DFT results

Compound  Space group  System  lab value  Method  Remark  Result
Cd2Nb2O7  C2/m  -  -  PBEsol  doubtful  hole mass (harmonic mean over directions) 1.767 m_e
Rh2ZnNiBi8  I4/mmm  -  -  PET-OMat-S (machine-learned potential)  -  shear modulus (Hill average) 15.49 GPa; Young's modulus (Hill average) 42.97 GPa; elastic constant C11 106.0 GPa; elastic constant C12 44.21 GPa; elastic constant C13 41.60 GPa; elastic constant C33 102.8 GPa
MnFe2Al  P4/mmm  at the lattice parameters of MnFe2Ga  unstrained MnFe2Al (Fm-3m): saturation moment per atom = 0.3425 μB (2 K, spontaneous magnetization)  PBEsol  -  net moment 1.5 μB per atom
tetragonal SrHfO3  I4/mcm  +1.5% uniaxial strain along [110]  -  PET-MAD-S 1.6 (machine-learned potential)  -  energy relative to the unstrained cell 2.541 meV/atom; uniaxial stress, positive in tension 3.949 GPa
MoFeIrSn  R3m  -  -  PBEsol  -  density of states within about 0.4 eV of the Fermi level 0.983 states/eV per atom; largest spin moment on one atom 2.645 μB
ZrGe2SSe5  Cm  -  -  HSE06+D3  -  volume 25 Å³ per atom
HfTa2Ge2  P4/mbm  -  -  PBEsol  -  density of states within about 0.2 eV of the Fermi level 0.268 states/eV per atom
Ba2AuN  Cmcm  (001) plane strained biaxially by +2%, remaining dimensions unchanged  -  MACE-MPA-0 (machine-learned potential)  -  energy relative to the unstrained cell 5.977 meV/atom; mean in-plane stress, positive in tension 1.612 GPa
Al6AsSb5  Pmm2  -  -  PET-OMat-S (machine-learned potential)  -  elastic Debye temperature 291.0 K
Fe6PtPdNi2  P4mm  -4.5% biaxial strain in the (001) plane  -  HISS  -  calculated band gap 0.0 eV
TaNb2Cr2N5  Imm2  10 GPa  -  HSE06  -  volume 10 Å³ per atom
PbMg2Cl6  P-31m  -  -  LAK  -  volume 25 Å³ per atom
SrNi2O3  Cmmm  -  -  HSE06  doubtful  calculated band gap 2.0 eV
FeCo3Si2  Cm  Cm ordering, 38% unlike pairs  -  r2SCAN  doubtful: the cell isn't fully relaxed  density of states within about 0.4 eV of the Fermi level 0.421 states/eV per atom; spin polarisation near the Fermi level -17.00 %; largest spin moment on one atom 2.996 μB; energy relative to the C2/m order with 47% unlike pairs 77.47 meV/atom
La4Zn4Al3In  Pm  ε_[100] = -0.75%, uniaxial  -  HSE06  -  volume 24 Å³ per atom
Ti2V2C3  C2/m  (001) plane strained biaxially by -2.25%, remaining dimensions unchanged  -  PBEsol  -  calculated band gap 0.0 eV
Ba2TlNbO6  R-3  +1.6% axial strain along [0001] at fixed cross-section  -  HSE06  -  mean distance to the nearest neighbour 2.174 Å; shortest distance from Nb to its first shell of neighbours 1.985 Å; longest distance from Nb to its first shell of neighbours 1.985 Å
MnAu9Pt2  P4/mmm  -  -  PBEsol+DMFT  -  largest lasting moment of a d shell in the paramagnet 3.882 μB; largest instantaneous moment of a d shell 3.959 μB
NbAu2  P6/mmm  -  -  rev-vdW-DF2  -  density of states within about 0.2 eV of the Fermi level 0.343 states/eV per atom; mean Fermi velocity 5.694 10⁵ m/s
HfNi3Si4  Pm  -3% (010) biaxial strain  -  r²SCAN-L  -  density of states within about 0.2 eV of the Fermi level 0.443 states/eV per atom; energy relative to the unstrained cell 21.03 meV/atom; mean in-plane stress, positive in tension -7.916 GPa
NbSi2C3  P3m1  -  -  SevenNet-0 (machine-learned potential)  -  volume 12 Å³ per atom
Nb4Cu3Rh  Pmmm  -  -  PBEsol  -  lowest optical phonon at the zone centre (negative if imaginary) 93.88 cm⁻¹
FeCo2Si  P4/mmm  on the lattice of FeCo2Ga  unstrained FeCo2Si (L2_1, Fm-3m): saturation moment per atom = 1.5 μB (ordered bulk samples)  OFR2  -  net moment 1.4 μB per atom
MnFeIr2Co2In2  I222  -  -  PBEsol  -  volume 14 Å³ per atom